Simulation summary

crystal & space group & case & functional & remark & result & experimental value \\
\hline
ZnN6 (zinc nitride) & P1 & neutral point defect Cl_i, Zn-rich case, periodic cell with 28 atoms & DFT-r2SCAN & - & defect formation enthalpy ΔHf 0.83 eV & - \\
Mo-Ir-Cu compound Mo6IrCu & Pm-3 & point defect Ag_Cu, substituted fraction x = 1/4 & DFT-r2SCAN & - & D(E) averaged from about 0.4 eV below to about 0.4 eV above EF 0.950 states/eV per atom & - \\
TiMnSb & Pnma & (010) surface, 5.7 Å film & DFT (LDA) & doubtful & magnetic moment 0.75 μ_B/atom & - \\
ZnGa2Se4 (zinc gallium selenide) & P-42m & point defect As_Se, substituted fraction x = 1/16 & r2SCAN+rVV10 & - & substitutional energy 1.68 eV & - \\
ZrSe2 (zirconium selenide) & R-3m & two-dimensional crystal, layer number N = 1 & r2SCAN+D3(BJ) & - & calculated band-gap energy 0.86 eV & ZrSe2 (P-3m1): band gap = 1.1 eV (film, doped, 1 layer, 300 K, ARPES) \\
RbCuCl3 (rubidium copper chloride) & I4/mcm & (100) slab, 14.1 Å slab & BEEF-vdW & - & work function 6.66 eV & - \\
ZrHgS2 (zirconium mercury sulfide) & R-3m & (11-20) slab, 7.2 Å slab & HSE12s & - & EA 4.30 eV & - \\
Hf6In2N (hafnium indium nitride) & P-3m1 & (0001) slab, 15.3 Å slab & DFT-HSE06 & - & D(E) averaged from about 0.2 eV below to about 0.2 eV above EF 0.710 states/eV per atom & - \\